Simulation summary

GaAl2P2As (P3m1), at 0.5 GPa by evGW@r2SCAN => calculated direct band gap 2.948 eV
CdLuNO (Pmma), on the lattice of MgLuNO by r2SCAN-L => calculated direct band gap 0.913 eV
Rb2AcYS4 (P2/m), on the lattice of Rb2AcYSe4 by HSE06 hybrid DFT => calculated direct band gap 3.592 eV
Hf3S2SeTe3 (R3) by HISS (remark: doubtful) => calculated direct band gap 1.544 eV
Ba3P2O2S6 (P-3m1) by HSE06 hybrid DFT => calculated direct band gap 3.120 eV
Na₂LaSbTe₄ (#10) by HSE06 hybrid DFT => calculated direct band gap 1.768 eV
Mg₂PN₃ (#36), -0.5% [001] uniaxial strain by r2SCAN meta-GGA => calculated direct band gap 5.048 eV
La₃NOS₂ (#12), +0.75% shear, axes [100] and [010] by DFT-LDA => calculated direct band gap 1.852 eV
CsAgBr₂ (#166), constrained to the RbAgBr₂ lattice by HSE12s => calculated direct band gap 4.048 eV
Ba₃Ga₂WO₉ (#164) by HSE06 hybrid DFT => calculated direct band gap 4.067 eV
Hf₂TiS₄Se₂ (#8) by HSE06+D3(BJ) => calculated direct band gap 1.665 eV, hole conductivity effective mass (directional harmonic mean) 0.506 mₑ, shear modulus (VRH average) 33.54 GPa, polycrystalline Young's modulus (Hill) 80.92 GPa, ν_H 0.206
chalcostibite copper antimony disulphide (#62), (001) in-plane biaxial strain of -0.5% by GLLB-SC => calculated direct band gap 2.003 eV; vs experiment: unstrained CuSbS2 (orthorhombic chalcostibite, Pnma): smallest direct gap 1.41 eV (powder, UV-VIS-NIR diffuse reflectance)
ScAlN2 (C2/m) by M05-2X => calculated direct band gap 6.208 eV
ZnAlAsS (#160), (101̄0) in-plane biaxial strain of +1% by HSEsol => calculated direct band gap 2.001 eV
Rb4GaBr5 (I4) by TASK => calculated direct band gap 5.293 eV
AgBiOSe (P4/nmm) by MN12-SX => calculated direct band gap 1.376 eV